First-principles data

Compound	Symmetry	Case	Theory	Remark	Result	measured
Pb3S2Se	P-3m1	-	HISS+SOC	-	calculated band gap 0.27 eV	-
Cs2NiF5	P4/mmm	-	MACE-MPA-0+D3(BJ) (machine-learned potential)	doubtful: it relaxed to a cell whose proportions differ from the given one's by over 8%	atomic volume 21.4 Å³/atom	-
Ba2ReH7	Cm	-	GLLB-SC	-	CBM effective mass 0.91 mₑ	-
thortveitite-type In2Ge2O7	C2/m	(001) plane strained biaxially by +0.5%	GAM	-	atomic volume 13.6 Å³/atom	unstrained In2Ge2O7 (C2/m): volume 12.73 Å³/atom (300 K, diffraction)
Al5P2AsBi2	I-4m2	-	DFT-PBEsol	-	atomic volume 25.0 Å³/atom	-
Li2InBS4	I-4	-	rMGGAC	-	calculated band gap 3.95 eV	-
VTa4	R-3m	-	r2SCAN+SOC	-	calculated band gap 0.00 eV	-
Cs2Sr2PBi	P4mm	(100) plane strained biaxially by -1.5%	DFT-PBEsol	without LO-TO splitting	highest-frequency Γ mode without LO–TO splitting 190 cm-1	-